With GFN1-xTB (tight binding), we obtain for Ge (at 1.5 GPa) a V/N of 24 Å3/atom. As measured, Ge (Fd-3m) at ambient pressure has a volume of 22.63 Å³/atom (diffraction).
Calculations on Hf2NbSi4Ti in Pmmm (+1.2% shear strain between [010] and [001]) with GGA-PBEsol yield a near-Fermi-level density of states (DOS, window half-width ≈ 0.2 eV) of 0.522 states/eV per atom, a ΔE vs. the undeformed cell of 0.038 meV per atom and a shear stress of 0.097 GPa.
Calculations on ordered Hf0.5Zr0.5O2 in P-4m2 with GGA-PBEsol (remark: doubtful) yield a harmonic mean of the directional hole effective masses of 1.554 m_e.
With SevenNet-0 (machine-learned potential), we obtain for ordered Cd0.5Zn0.5Te in P-4m2 (-2% biaxial strain in the (001) plane) a V/N of 32 Å3/atom.
Calculations on O6PbSnTi2 in P4/mmm (at 3 GPa) with PET-OMat-S (machine-learned potential) yield a V/N of 12 Å3/atom.
Calculations on Fe6Ge2Si3Sn in P3m1 with GGA-PBE yield a total magnetic moment per atom of 0.5 μB/atom.
Calculations on SnS in Cmce with LDA yield a computed band gap of 0.4 eV. Experimentally, SnS (Pnma) has a band gap of 1.01 eV (powder, diffuse reflectance spectroscopy).
With PBE+D3(BJ), we obtain for wurtzite AlP in P63mc a computed Eg^dir of 2.435 eV. As measured, AlP (F-43m) has a smallest direct gap of 3.62 eV (experimental value from Madelung's handbook).
Calculations on InN2Y in Cm with PET-OMat-S (machine-learned potential) yield a V/N of 14 Å3/atom.
With PET-MAD-S 1.6 (machine-learned potential), we obtain for GePd3Si3Zr in Pm a formation energy per atom of -0.4 eV per atom.
Calculations on hcp Sr in P63/mmc with PET-OMAD-S (machine-learned potential) yield a shear modulus (VRH average) of 6.19 GPa, an E_VRH of 15.79 GPa, an E − E_fcc of 5.77 meV per atom, a Poisson's ratio from the Hill-averaged bulk and shear moduli of 0.276, a longitudinal wave velocity of the polycrystalline aggregate of 2.675 km s⁻¹ and a transverse sound velocity vt of the polycrystalline aggregate of 1.489 km s⁻¹. When Sr (Fm-3m) is measured, the longitudinal speed of sound is 2.7 km/s. When Sr (fcc, Fm-3m) is measured, the Young's modulus is 16 GPa and the transverse speed of sound is 1530 m/s (298 K). When Sr (α (A1), Fm-3m) is measured, the shear modulus is 6.03 GPa (298 K) and the Poisson's ratio is 0.28 (298 K).
Calculations on ordered In0.5Ga0.5Te in P-6m2 (-0.8% biaxial strain in the (0001) plane) with PBEsol+D3 yield a ΔE vs. the undeformed cell of 0.957 meV per atom and an average in-plane normal stress (+ tensile, − compressive) of -0.593 GPa.
With optB88-vdW, we obtain for ClNPt2 in P-4m2 a shear modulus (VRH average) of 34.11 GPa, an E_VRH of 93.88 GPa, a c11 of 185.2 GPa, a c12 of 63.78 GPa, a c13 of 110.1 GPa and a c33 of 231.9 GPa.
Calculations on ordered W0.5Mo0.5O3 in Cmm2 (started as Cmm2 (form 1)) with PET-OMAD-S (machine-learned potential) yield a V/N of 14 Å3/atom.
With PBE+D3(BJ), we obtain for Mo2Se8TaW in Pmm2 (+2% biaxial strain in the (010) plane) a V/N of 21 Å3/atom.
Calculations on ordered CuIn0.5Al0.5O2 in C2/m with SevenNet-0 (machine-learned potential) yield a min. optical phonon freq. at Γ (imag. as negative) of 99.40 cm⁻¹.
With GGA-PBE, we obtain for Sr3ZrTi2O9 in P4/mmm (+0.8% biaxial strain in the (001) plane) a computed Eg^dir of 2.101 eV.
Calculations on Li6BiAs in P4/mmm with GGA-PBEsol yield a θD from elastic constants of 335.2 K.
With GGA-PBE, we obtain for Ag2Nb2O3Se3 in R3 (at 4 GPa) a V/N of 17 Å3/atom.
Calculations on Ti2Sn in P63/mmc (-1% biaxial strain in the (0001) plane) with PET-OMat-S (machine-learned potential) yield a V/N of 18 Å3/atom. Experimentally, unstrained Ti2Sn (P63/mmc) has a volume of 17.81 Å³/atom (diffraction).
With PBE+D3(BJ), we obtain for AgIO4 in I-42m (+0.8% biaxial strain in the (001) plane) a V/N of 16 Å3/atom. Measurements on unstrained AgIO4 (I41/a) find a volume of 14.51 Å³/atom (diffraction).
Calculations on matlockite (ClFPb) in P4/nmm (-1.5% biaxial strain in the (001) plane) with GGA-PBE yield a ΔE vs. the undeformed cell of 2.071 meV per atom and an average in-plane normal stress (+ tensile, − compressive) of -0.982 GPa.
With GGA-PBEsol, we obtain for ordered Hg0.5Zn0.5S in P3m1 a formation energy per atom of -0.5 eV per atom.
Calculations on ordered Mg0.25Cd0.5Zn0.25S in Cm (on the lattice of MgCd2ZnSe4) with HSE06@PBE yield a computed Eg^dir of 2.201 eV.